At the SCAN level, a 2D sheet of WReS4 shows an electron work function of 4.46 eV.
At the PBEsol level, trigonal MnFeNi(11-20) [No. 156] (6.1 Å film) (remark: doubtful) shows an electron work function of 4.55 eV.
At the r2SCAN level, N_O in a sheet of CdH2O2 (1 in 14) (remark: doubtful) shows an electron work function of 3.68 eV.
According to PBEsol, the (111) surface of K [Im-3m] (7.5 Å film) has an electron work function of 2.23 eV. Measurements on K (Im-3m) find a work function of 2.15 eV (mean of literature values).
According to PBE, tetragonal HfZrNbN3(110) [No. 107] (8.9 Å film) has an electron work function of 2.53 eV.
According to PBEsol, hexagonal Ge3C(11-20) [No. 186] (5.5 Å film) has an electron work function of 4.60 eV.
At the PBE level, tetragonal Ti2CN(110) [No. 123] (6.4 Å film) shows an electron work function of 3.50 eV.
According to LDA, a 2D sheet of monoclinic VTaTe4 [No. 10] (2 layers) (remark: doubtful) has an electron work function of 4.78 eV.
At the r2SCAN level, a 2D sheet of HfSTe (remark: doubtful) shows an electron work function of 4.67 eV.
According to MS2, tetragonal ordered Cs0.5K0.5(110) [No. 123] (12.2 Å film) has an electron work function of 2.18 eV.
At the PBE level, CsCl-type nickel monoaluminide(110) (12.1 Å film) shows an electron work function of 4.58 eV. Measurements on it find a work function of 4.8 eV (single crystal, (110) face).
At the PBEsol level, the (110) surface of NbCo2Al [P4/mmm] (5.9 Å film) shows an electron work function of 4.38 eV.
According to r2SCAN, the (010) surface of HfTiC [Cmmm] (7.6 Å film) has an electron work function of 3.50 eV.
According to PBEsol, rhombohedral elemental bismuth(11-20) (9.0 Å film) has an electron work function of 4.02 eV. In experiments on Bi (α-As type, R-3m), the work function is 4.3 eV.
At the LDA level, a 2D sheet of 1T-titanium(IV) selenide (3 layers) shows an electron work function of 5.63 eV.
According to AM05, orthorhombic PbSi2Ge3(010) [No. 44] (18.4 Å film) has an electron work function of 4.53 eV.
At the r2SCAN level, orthorhombic CoPd(100) [No. 59] (9.2 Å film) shows an electron work function of 4.36 eV.
According to HSE03, the (001) surface of B20 RuGe [P213] (9.7 Å film) has an electron work function of 4.59 eV.
According to PBEsol, MnP-type platinum monosilicide(001) (9.0 Å film) has an electron work function of 4.85 eV. As measured, PtSi (Pnma) has a work function of 4.97 eV.
At the PBEsol level, a (100)-oriented slab of Ti2BC (about 9 Å thick (on the ordered crystal's own axes), with Mn for the outermost Ti) shows an electron work function of 4.44 eV.
According to PBEsol, monoclinic Ti2PtNiSi2(010) [No. 11] (7.4 Å film) has an electron work function of 4.62 eV.
At the LDA level, face-centered cubic elemental barium(111) (14.3 Å film) shows an electron work function of 2.61 eV. When Ba (bcc (A2), Im-3m) is measured, the work function is 2.56 eV (photoelectric).
According to PBEsol, Heusler LiPd2Ge(110) [No. 225] (8.5 Å film) has an electron work function of 4.29 eV.
According to BLYP, hexagonal ordered W0.5Mo0.5C(11-20) [No. 187] (5.8 Å film) has an electron work function of 3.89 eV.